Computed values

Calculations on In3Sn (space group C2/m) with r2SCAN yield an atomic volume of 26.6 Å^3/atom.

Calculations on CuZnP$_2$O$_7$ (space group C2) with r2SCAN+U yield an atomic volume of 10.8 Å^3/atom.

With r2SCAN+rVV10, we obtain for tetragonal thallium indium telluride an atomic volume of 32.8 Å^3/atom. As measured, it has a volume of 32.28 Å³/atom (diffraction).

Calculations on Y$_{12}$Al$_3$O$_5$ (space group Ia-3d) with r2SCAN yield an atomic volume of 22.7 Å^3/atom.